Computed values

the zinc molybdenum oxide Zn3MoO6 (space group #146) (+2% biaxial strain in the (0001) plane) was studied in r²SCAN, where its volume equals 11.5 Å³ per atom.
Within HSE, the copper cadmium indium selenide CuCd2InSe4 (space group #8) (-1% biaxial strain in the (010) plane) is found to have a calculated band gap of 0.76 eV. When unstrained CuCd2InSe4 (alloy, F-43m) is measured, the band gap is 1.05 eV.
Within GGA-PBEsol, intermetallic Ta5Ru (space group #12) is found to have a volume of 16.8 Å³ per atom.
Within BLYP, cubic CsCdCl3 (+4.5% biaxial strain in the (001) plane) is found to have a lowest optical phonon at the zone centre (negative if imaginary) of -51.09 cm⁻¹.